| compound | symmetry | theory | static permittivity | measured |
|---|---|---|---|---|
| tetragonal Mg₄FeO₅ | I4/m | PBEsol+U | 11.7 | - |
| monoclinic Na₂Mg₂Al(PO₄)₃ | C2 | DFT-r2SCAN | 4.7 | - |
| monoclinic divanadium pentoxide (V₂O₅) | Cc | r2SCAN+U | 23.7 | V2O5 (Pmmn): static permittivity = 14 |
| Na3Li2Cu3Ti4O12 | P-1 | r2SCAN+U | 20.9 | - |
| monoclinic lutetium orthotantalate (LuTaO₄) | P2/c | DFT-HSE06 | 19.7 | static permittivity = 16.2 (M'-type fergusonite, P2/a, ceramic, 300 K, infrared reflectivity fit) |
| M'-type yttrium orthotantalate | - | r2SCANh | 15.4 | - |
| chalcopyrite CuBTe₂ | - | HSE06+D3 | 9.8 | - |
| orthorhombic CaYB₃O₇ | Cmm2 | DFT-r2SCAN | 9.3 | - |